{"compound": "orthorhombic BaYCuS3", "space_group": "Cmcm", "method": "PBE", "cell volume per atom [Å3/atom]": 23.3}
{"compound": "Mn2SiO4", "space_group": "I-4", "method": "r2SCAN", "cell volume per atom [Å3/atom]": 13.1, "measured": "Mn2SiO4 (Pnma): volume 11.62 Å³/atom (diffraction)"}
{"compound": "PtO2", "space_group": "P-3m1", "method": "PBE", "cell volume per atom [Å3/atom]": 14.7}
{"compound": "monoclinic Li4Ba3Ti2N6", "space_group": "C2/m", "method": "r2SCANh", "cell volume per atom [Å3/atom]": 14.8}
{"compound": "Y2FeO5", "space_group": "C2", "method": "r2SCAN+U", "cell volume per atom [Å3/atom]": 12.8}
{"compound": "monoclinic KBaSrBiO5", "space_group": "Cc", "method": "r2SCAN", "cell volume per atom [Å3/atom]": 17.6}
{"compound": "orthorhombic Ta5V7B8", "space_group": "Amm2", "method": "r2SCAN", "cell volume per atom [Å3/atom]": 11.0}
{"compound": "cubic Mn6BeZnC2", "space_group": "Fm-3m", "method": "r2SCAN", "cell volume per atom [Å3/atom]": 12.2}
{"compound": "hexagonal Ba2FeMoO6 (barium iron molybdate)", "space_group": "P63mc", "method": "r2SCAN", "cell volume per atom [Å3/atom]": 13.7, "measured": "Ba2FeMoO6 (Fm-3m): volume 13.13 Å³/atom (diffraction)"}
{"compound": "orthorhombic YZr5Pb2Se", "space_group": "Amm2", "system": "spin-paired calculation", "method": "r2SCAN", "cell volume per atom [Å3/atom]": 23.1}
{"compound": "tetragonal Eu2NiO4", "space_group": "I4/mmm", "method": "r2SCAN+rVV10", "cell volume per atom [Å3/atom]": 12.1}
{"compound": "FeHf2Ta3O12", "space_group": "I-4m2", "method": "PBE", "cell volume per atom [Å3/atom]": 13.7}
{"compound": "cubic TaV3C4", "space_group": "Pm-3m", "method": "r2SCAN", "cell volume per atom [Å3/atom]": 9.6}
{"compound": "MgZr6Cd", "space_group": "P4/mmm", "method": "r2SCAN+rVV10", "cell volume per atom [Å3/atom]": 22.5}
{"compound": "Mn9Al", "space_group": "Pmc21", "method": "r2SCAN", "cell volume per atom [Å3/atom]": 14.6}
{"compound": "tetragonal Cs2ZnMn2S4", "space_group": "P42/nnm", "method": "r2SCAN+rVV10", "cell volume per atom [Å3/atom]": 25.7}
{"compound": "quartz-type germanium dioxide", "system": "spin-paired calculation", "method": "r2SCAN", "cell volume per atom [Å3/atom]": 13.6, "measured": "GeO2 (P3121): volume 13.54 Å³/atom (298 K, diffraction)"}
{"compound": "rhombohedral V5C3As2", "space_group": "R-3m", "method": "PBE", "cell volume per atom [Å3/atom]": 11.3}
{"compound": "VMoNF5", "space_group": "P4cc", "method": "r2SCAN+rVV10", "cell volume per atom [Å3/atom]": 14.4}
{"compound": "L21 Ni2TiGa", "method": "PBE", "cell volume per atom [Å3/atom]": 12.8, "measured": "volume 12.71 Å³/atom (diffraction)"}
{"compound": "CeMn3Rh3As4", "space_group": "P-6m2", "method": "r2SCAN", "cell volume per atom [Å3/atom]": 16.4}
{"compound": "Ti2VH6", "space_group": "P-3m1", "method": "PBE", "cell volume per atom [Å3/atom]": 6.9}
{"compound": "tetragonal TaSF2", "space_group": "P4/mmm", "method": "PBE", "cell volume per atom [Å3/atom]": 19.8}
{"compound": "hexagonal SrHgSn", "space_group": "P63/mmc", "method": "r2SCAN+rVV10", "cell volume per atom [Å3/atom]": 30.0}